DFT results

Y2ScGaN4 (Fmmm) by DFT-r2SCAN (remark: doubtful) → electron effective mass 0.28 m0
orthorhombic ordered Cs0.5Na0.5TaO3 (Amm2, No. 38) by vdW-DF-C09 (remark: doubtful: it includes the strain energy of another functional's geometry) → ΔEf -2.85 eV atom⁻¹
hexagonal YCo5 (P6/mmm, No. 191) by SevenNet-0 (machine-learned potential) → mean atomic volume 13.8 Å³/atom; vs experiment: volume = 14.02 Å³/atom (diffraction)
monoclinic Sb2S3 (antimony sulfide) (P2_1/m, No. 11) by r2SCAN+D4 → E_onset (α = 10 μm⁻¹) 1.603 eV, reflectance at 589 nm 47.07 %, n at 589 nm 4.545, extinction coefficient k at 589 nm 1.898, n at 193 nm 1.285, extinction coefficient k at 193 nm 1.943; vs experiment: Sb2S3 (amorphous): refractive index = 2.943 (at 800 nm, ellipsometry)
PtSiGe (I-4) by LAK → electronic DOS in a window of about ±0.4 eV centered on the Fermi energy 0.262 states/eV per atom
trigonal MgCd3Zn2Se6 (P3m1, No. 156) by DFT-PBEsol (remark: without LO-TO splitting) → ω_max(Γ) 306 cm⁻¹
Sn3Cd2SeTe4 (R3m) by rMS-RPBEl (remark: doubtful: it includes the strain energy of another functional's geometry) → ΔEf -0.28 eV atom⁻¹
tetragonal Y2AgCd (P4/mmm, No. 123), +1.2% biaxial strain in the (001) plane by DFT-r2SCAN (remark: doubtful) → E(ε) − E(0) 2.184 meV/atom
Sr2Ge3O8 (C2/m) by DFT-HSE06 → unit-cell parameter a 11.77 Å, cell parameter along the b axis 5.975 Å, length of lattice vector c 4.968 Å, ρ_calc 5.268 g/cm³, average nearest-neighbor distance 1.952 Å, β angle of the conventional unit cell 109.9 degrees
cubic TiCoPtAl (F-43m, No. 216) by BLYP → magnetic moment 0.42 μ_B/atom
tetragonal Bi3S3Te2 (I4/mmm, No. 139) by rev-vdW-DF2 → ρ_calc 7.522 g/cm³, average nearest-neighbor distance 2.768 Å, unit-cell parameter a 4.293 Å, length of lattice vector c 46.87 Å, average nearest-neighbor distance at the 4-coordinate Te site 3.036 Å
orthorhombic LaY2RhPd2Sn3 (Amm2, No. 38) by LAK → electronic DOS in a window of about ±0.2 eV centered on the Fermi energy 0.439 states/eV per atom
orthorhombic LiMgFeO3 (Imm2, No. 44) by DFT-PBEsol (remark: doubtful: it relaxed to a cell whose proportions differ from the given one's by over 8%) → electron effective mass 2.68 m0
monoclinic C2H9N4O4P (Cc, No. 9) by HISS (remark: doubtful) → electron effective mass 2.97 m0
monoclinic Co6Cu (C2/m, No. 12) by EAM (force field) → lowest zone-center optical phonon frequency (negative if imaginary) 116.4 cm⁻¹
SiAs2O7 (P63/m) by DD-r2SCANH → computed direct band gap 7.377 eV
trigonal Sc6Sn2C (P-3m1, No. 164) by DFT-PBEsol → computed electronic band gap 0.00 eV
cubic LuF3 (lutetium fluoride) (Pm-3m, No. 221) by DFT-PBEsol → lowest zone-center optical phonon frequency (negative if imaginary) 94.82 cm⁻¹, ⟨ε∞⟩ 2.032, long-wavelength index of refraction (isotropic average) 1.425, ne − no 0.000; vs experiment: LuF3 (Pnma): electronic permittivity = 2.453 (along c, 295 K, polarized infrared reflectance), refractive index = 1.525 (at 589 nm)
cubic NbCr3C4 (Pm-3m, No. 221), -1% biaxial strain in the (001) plane by PBEsol+SOC → magnetic moment 0.31 μ_B/atom
tetragonal AgCu2Al (P4/mmm, No. 123) by DFT-r2SCAN → bulk modulus 135 GPa
orthorhombic Ru2Sn3Pb (Fmm2, No. 42) by r2SCAN+rVV10 → ΔEf -0.04 eV atom⁻¹
orthorhombic Cs3KRb2O6 (Imm2, No. 44) by DFT-HSE06 → electron effective mass 0.66 m0
DyPo (R-3m), +2.4% biaxial strain in the (11-20) plane, other dimensions held by DFT-PBEsol → electronic DOS in a window of about ±0.4 eV centered on the Fermi energy 2.548 states/eV per atom, maximum local spin moment 4.420 μ_B, E(ε) − E(0) 11.15 meV/atom, average in-plane stress (tensile positive) 2.169 GPa
cubic MoMnIrGe (F-43m, No. 216) by SevenNet-l3i5 (machine-learned potential) → longitudinal sound speed in the polycrystalline material 4.448 km/s, transverse wave speed cT in a polycrystalline solid 1.446 km/s, θD^el 202.6 K